Simulation summary

We ran LAK on Ca2Ta2O7 (space group Fd-3m) (at 2.5 GPa) and found that its volume is 13 Å^3/atom. Experiment gives Ca2Ta2O7 (Fd-3m) at ambient pressure a volume of 12.67 Å³/atom (diffraction).
When BaCaZnAg (space group #38) is calculated with PBEsol, the lowest zone-center optical phonon frequency (negative if imaginary) is 76.49 cm-1, the λ is 0.327 and the 300 K electron mean free path is 6.571 nm.
We ran HSE06 on Mg2GaBiO6 (space group R3) (-4.5% biaxial strain in the (10-10) plane, other dimensions held) and found that its calculated minimum direct band gap is 3.522 eV, its strain energy is 60.40 meV atom⁻¹ and its average in-plane stress (tensile positive) is -21.29 GPa.
We ran HSE06 on BeSnPAs (space group #24) and found that its calculated band gap is 1.4 eV.
We ran HSE06 on Li2NaInCl6 (space group #146) ((10-10) plane strained biaxially by -2.4%) (remark: without LO-TO splitting) and found that its highest phonon wavenumber at q = 0 (without LO–TO splitting) is 286 cm-1.
When CoPd5 (space group #189) ((10-10) plane strained biaxially by +0.75%) is calculated with PBEsol (remark: without LO-TO splitting), the highest phonon wavenumber at q = 0 (without LO–TO splitting) is 226 cm-1.
We ran r²SCAN+rVV10 on Sn2Ge2S3Te (space group #6) and found that its harmonic mean of the directional hole effective masses is 0.588 m0 and its maximum phonon frequency at Γ (simulation cell) is 308.2 cm-1.
We ran PBEsol on Mo2N (space group #162) (in the Ta2N lattice) (remark: without LO-TO splitting) and found that its highest phonon wavenumber at q = 0 (without LO–TO splitting) is 527 cm-1.
When KYSSe (space group R3m) is calculated with MS1, the calculated band gap is 2.6 eV.
When AgAuO2 (space group #47) is calculated with r²SCAN, the density of states within about 0.2 eV of the Fermi energy is 0.179 states/eV per atom, the mean Fermi speed is 2.956 10⁵ m/s, the free-carrier plasma energy averaged over all directions is 1.698 eV and the direction-averaged ρλ is 57.50 10⁻¹⁶ Ω m².
When CsNa2SbSe2S2 (space group #42) is calculated with r²SCAN, the effective mass of electrons is 0.94 m0.
We ran WC on RuGe (space group Pnma) (on the lattice of NiGe) and found that its density of states within about 0.4 eV of the Fermi energy is 0.812 states/eV per atom.